{"formula": "FeIrSi₂", "sg": "P4/mmm, tetragonal", "xc": "r²SCAN", "mass per unit volume [g/cm³]": 10.67, "mean distance to the closest neighbouring atom [Å]": 2.498, "lattice parameter a [Å]": 3.870, "c-axis length [Å]": 3.161, "mean bond length between the Ir site and its 8 nearest neighbours [Å]": 2.498}
{"formula": "ScCuAg₂", "sg": "P4mm, tetragonal", "xc": "PBEsol", "directionally averaged resistivity–mean free path product [10⁻¹⁶ Ω m²]": 11.92, "ρ_0λ within the basal plane [10⁻¹⁶ Ω m²]": 14.35, "(ρλ)_c [10⁻¹⁶ Ω m²]": 8.898, "Voigt-Reuss-Hill Poisson ratio ν_VRH": 0.352}
{"formula": "tungsten digermanide", "sg": "I4/mmm, tetragonal", "case": "+1.5% [100] uniaxial strain", "xc": "r²SCAN", "c-axis length [Å]": 8.162, "mass per unit volume [g/cm³]": 12.00, "mean distance to the closest neighbouring atom [Å]": 2.669, "minimum distance from Ge to its nearest neighbors [Å]": 2.649, "distance from germanium to the furthest atom in its first coordination sphere [Å]": 2.763, "mean transverse normal strain [%]": -0.329, "measured": "WGe2 (MoSi2 type, I4/mmm): a = 3.32, c = 8.192 Å (Ge-rich limit of homogeneity range, quenched from 77 kbar synthesis, X-ray powder diffraction); unstrained WGe2 (MoSi2 type, I4/mmm): density 12.1 g/cm³ (X-ray density, Ge-rich limit of homogeneity range, X-ray powder diffraction)"}
{"formula": "cadmium dibromide", "sg": "P3m1, trigonal", "xc": "r2SCAN+D3(BJ)", "V/N [A^3/atom]": 29}
{"formula": "VSe₄", "sg": "P4/mcc, tetragonal", "xc": "PBEsol", "computed energy band gap [eV]": 0.0}
{"formula": "YAgS2", "sg": "C2", "case": "on the lattice of ScAgS2", "xc": "PBE0", "computed E_g^dir [eV]": 3.184}
{"formula": "Y₂Si₃Al₃", "sg": "Pmmm, orthorhombic", "xc": "PBEsol", "V/N [A^3/atom]": 18}
{"formula": "BiAlS₃", "sg": "P2₁/m, monoclinic", "xc": "PBEsol", "harmonic average of the effective mass of holes over crystal directions [m₀]": 0.476, "Hill-averaged shear modulus G_H [GPa]": 21.78, "VRH Young's modulus [GPa]": 55.99, "Voigt-Reuss-Hill Poisson ratio ν_VRH": 0.285, "longitudinal wave speed c_L in a polycrystal [km/s]": 3.884}
{"formula": "TlSe-type KInS2", "sg": "I4/mcm", "xc": "r²SCAN", "V/N [A^3/atom]": 26, "measured": "KInS2 (C2/c): volume 27.91 Å³/atom (diffraction)"}
{"formula": "ordered Cs₁.₅Rb₀.₅Se", "sg": "P-4m2, tetragonal", "case": "constrained to the Cs₃RbTe₂ lattice", "xc": "HSE06", "computed E_g^dir [eV]": 2.266}
{"formula": "CdMoF6", "sg": "R-3", "xc": "evGW0@r2SCAN", "computed energy band gap [eV]": 4.1}
{"formula": "SrAl₂As₂", "sg": "P6₃/mmc, hexagonal", "xc": "HSE06", "computed energy band gap [eV]": 0.7}
{"formula": "D019 Ti₃Ga", "sg": "P6₃/mmc, hexagonal", "xc": "MACE-MPA-0 (machine-learned potential)", "V/N [A^3/atom]": 16, "measured": "volume 16.54 Å³/atom (diffraction)"}
{"formula": "Y₂PtCuAl₄", "sg": "Amm2, orthorhombic", "xc": "PBEsol", "mean density of states in a window of roughly ±0.2 eV centred on E_F [states/eV per atom]": 0.277, "Hill-averaged shear modulus G_H [GPa]": 63.72, "VRH Young's modulus [GPa]": 158.3, "Voigt-Reuss-Hill Poisson ratio ν_VRH": 0.242, "longitudinal wave speed c_L in a polycrystal [km/s]": 5.479, "transverse sound velocity v_t of the polycrystalline aggregate [km/s]": 3.196}
{"formula": "Bi₂GeS", "sg": "I-42d, tetragonal", "case": "constrained to the Tl₂GeS lattice", "xc": "HISS", "computed energy band gap [eV]": 0.0}
{"formula": "Sr2AlBiO6", "sg": "I4/m", "xc": "r²SCAN", "formation energy per atom [eV atom⁻¹]": -2.5}